DFT results

[r2SCAN+rVV10] yttrium scandium zirconium phosphide (Y2Sc2ZrP3) (space group #63): mean atomic volume = 19.4 Å3/atom
[r2SCAN+U+rVV10] MnNbP2O6 (space group #1): mean atomic volume = 12.3 Å3/atom
[r2SCAN+rVV10] BaC2O4·H2O (space group #12): mean atomic volume = 11.4 Å3/atom; vs measured: volume 11.55 Å³/atom (293 K, diffraction)
[DFT-r2SCAN] Ge2WSe7 (space group Pc): mean atomic volume = 30.3 Å3/atom